Simulation summary

HSE06@PBE run on LaYO3 in P3m1, #156 finished: calculated Eg (direct) = 6.314 eV
rev-vdW-DF2 run on NaMgF3 in Pnma, #62 finished: calculated Eg (direct) = 7.162 eV
PBEsol run on θ-Al2O3 finished: calculated Eg (direct) = 4.485 eV [expt.: Al2O3 (α, R-3c): band gap 8.8 eV (direct)]
r2SCAN+D4 run on (110)-oriented cubic BP surface, 8.0 Å film finished: calculated Eg (direct) = 1.406 eV [expt.: BP (F-43m): smallest direct gap 4.25 eV (film, photo- and electroreflectance)]
PBE0@PBE run on (110)-oriented NaC surface in I4_1/acd, #142, 11.8 Å film finished: calculated Eg (direct) = 5.180 eV
HSE06@PBE run on InP, (110)-oriented film, about 8 Å thick, with N for the outermost P finished: calculated Eg (direct) = 0.323 eV
LAK run on wurtzite AlAs in P63mc, (10-10) surface, 3.5 Å film finished: calculated Eg (direct) = 2.982 eV [expt.: bulk AlAs (zincblende, F-43m): smallest direct gap 3.03 eV (300 K, excitonic gap, high impurity content, photoluminescence)]
PBEsol run on HfO2, (100) film, about 12 Å thick, with Se for the outermost O finished: calculated Eg (direct) = 0.358 eV
HSE06@PBE run on (110)-oriented zinc-blende GaAs surface in F-43m, #216, 4.1 Å film finished: calculated Eg (direct) = 2.459 eV [expt.: bulk GaAs (F-43m): band gap 1.4 eV (300 K)]
GLLB-SC run on (110)-oriented cubic CdS surface in F-43m, #216, 6.3 Å film finished: calculated Eg (direct) = 3.260 eV [expt.: bulk CdS (cubic, F-43m): band gap 2.41 eV]
HSE06 run on BiSbTe3 in P2/m, #10, ultrathin sheet, 1 layer finished: calculated Eg (direct) = 1.361 eV
HSE03 run on CaBiS2F in P4/nmm, sheet, 1 layer finished: calculated Eg (direct) = 1.071 eV
HSE06@PBE run on Ge5S2Te3 in Cm, (010) surface, 8.0 Å film finished: calculated Eg (direct) = 1.253 eV
PBE run on Mg4Zn3O7 in C2/m, #12 finished: calculated Eg (direct) = 2.734 eV
HSE06 run on Mg4S2SeTe in P3m1, (11-20) surface, 4.2 Å film finished: calculated Eg (direct) = 4.066 eV
B3LYP run on (100)-oriented Cs2TiBrICl4 surface in I4mm, #107, 11.1 Å film finished: calculated Eg (direct) = 2.818 eV